Crystal; Space group; measured; Functional; Remark; Volume [A^3/atom]
CdGa2Se4; P-42m; CdGa2Se4 (I-4): volume 25.28 Å³/atom (diffraction); PET-MAD-S 1.6 (machine-learned potential); -; 26.0
Al5N2P2As; R3m; -; DFT-r2SCAN; -; 16.6
Hg7S3Te4; Imm2; -; DFT-PBEsol; -; 30.2
NiAu; P4/nmm; -; HISS; doubtful: the cell isn't fully relaxed; 15.0